AgNaC2 in P-6m2, hexagonal
functional: DFT (LDA)
mean atomic volume: 20 Å^3/atom

AlBN2 in R3m, rhombohedral, at 3 GPa
functional: DFT (PBEsol)
mean atomic volume: 8 Å^3/atom

CuZnBaSi in R3m, rhombohedral
functional: DFT (r2SCAN)
mean atomic volume: 22 Å^3/atom

Ga5InB2Sb8 in R3m, rhombohedral
functional: DFT (PBEsol)
mean atomic volume: 26 Å^3/atom

Ag2CdSiSe4 in I-42m, +0.5% uniaxial strain along [001]
functional: hybrid DFT (HSE06)
mean atomic volume: 26 Å^3/atom

AlGa3La in I4mm, tetragonal
functional: DFT (r2SCAN)
mean atomic volume: 21 Å^3/atom

NiPtNb2 in P4/mmm, tetragonal
functional: optB88-vdW
mean atomic volume: 15 Å^3/atom

NbTaSc2Se8 in C2, monoclinic
functional: PET-OMAD-S (machine-learned potential)
mean atomic volume: 22 Å^3/atom

Li2RbAs in R3m, rhombohedral
functional: PET-OMat-S (machine-learned potential)
mean atomic volume: 28 Å^3/atom

SiO2 in Ibam, at 6 GPa
functional: rVV10
remark: doubtful: it relaxed to a cell whose proportions differ from the given one's by over 8%
mean atomic volume: 11 Å^3/atom
measured: SiO2 (P3221) at ambient pressure: volume = 12.58 Å³/atom (298 K, diffraction)

Na4BeAs2 in R-3m
functional: DFT (PBEsol)
mean atomic volume: 25 Å^3/atom

chalcopyrite InAgTe2, (100) biaxial strain, ε = -2.4%
functional: DFT (r2SCAN)
mean atomic volume: 34 Å^3/atom
measured: unstrained InAgTe2 (I-42d): volume = 33.02 Å³/atom (diffraction)

Rh2Re in Cmcm, orthorhombic
functional: r2SCAN+rVV10
mean atomic volume: 14 Å^3/atom

SnAu4Sb in P4mm, tetragonal
functional: hybrid DFT (HSE06)
remark: doubtful: it relaxed to a cell whose proportions differ from the given one's by over 8%
mean atomic volume: 21 Å^3/atom

MgGeN2 in R3m, rhombohedral, uniaxial strain ε = +0.5% along [0001]
functional: DFT (PBEsol)
mean atomic volume: 12 Å^3/atom

Na2CsP in Pmmn, orthorhombic
functional: DFT (r2SCAN)
mean atomic volume: 32 Å^3/atom

Pb3SnSTe3 in Pmm2, orthorhombic
functional: SOGGA11
mean atomic volume: 31 Å^3/atom

AlBAsSb in Pmm2, orthorhombic, (001) biaxial strain, ε = -0.5%
functional: DFT (PBEsol)
mean atomic volume: 20 Å^3/atom

TiNbGe in I4/mmm, tetragonal
functional: DFT (r2SCAN)
mean atomic volume: 16 Å^3/atom

Sc2RbCl7 in Cmmm, orthorhombic, (001) biaxial strain, ε = -3%
functional: DFT (LDA)
mean atomic volume: 23 Å^3/atom

NiRh2MgC in P4/mmm, tetragonal, (110) biaxial strain, ε = -0.8%
functional: WC
mean atomic volume: 12 Å^3/atom

Ag5Pt in P4/mmm, tetragonal
functional: DFT (LDA)
mean atomic volume: 16 Å^3/atom

Ti6O in P-31m, trigonal
functional: DFT (PBEsol)
mean atomic volume: 15 Å^3/atom
measured: volume = 15.43 Å³/atom (diffraction)

alpha-KrF2, at 8 GPa
functional: SevenNet-0+D3(BJ) (machine-learned potential)
mean atomic volume: 14 Å^3/atom

Ga4AsPSb2 in I-4, tetragonal
functional: DFT (PBEsol)
mean atomic volume: 25 Å^3/atom

GePb2SiC3Sn in P1, triclinic
functional: DFT (PBEsol)
mean atomic volume: 18 Å^3/atom

γ'-MoC, at 12 GPa
functional: hybrid DFT (HSE06)
mean atomic volume: 10 Å^3/atom

InZnPtMg in F-43m, cubic
functional: PET-OMAD-S (machine-learned potential)
mean atomic volume: 17 Å^3/atom

CuPd3Pt2 in P4/mmm, tetragonal
functional: r2SCAN+SOC
mean atomic volume: 14 Å^3/atom

TaWTi in Amm2
functional: DFT (PBEsol)
mean atomic volume: 16 Å^3/atom

anatase TiO2, uniaxial strain ε = -0.8% along [001]
functional: DFT (PBEsol)
mean atomic volume: 11 Å^3/atom
measured: unstrained TiO2 (I41/amd): volume = 11.35 Å³/atom (298 K, diffraction)

Y2ZnAl in Amm2
functional: HSE12
mean atomic volume: 24 Å^3/atom